Computed values

MACE-MPA-0 (machine-learned potential) run on monoclinic O3SiZn [C2/m, No. 12], +3% uniaxial deformation along [010] finished: V/N = 10 Å^3/atom [experiment: unstrained O3SiZn (C2/c): volume = 11.05 Å³/atom (diffraction)]